formula	space group	functional	remark	volume [Å³ per atom]	measured
HgI	I4/mmm	PET-OMAD-S+D3(BJ) (machine-learned potential)	doubtful: it relaxed to a cell whose proportions differ from the given one's by over 8%	31.3	volume 35.39 Å³/atom (diffraction)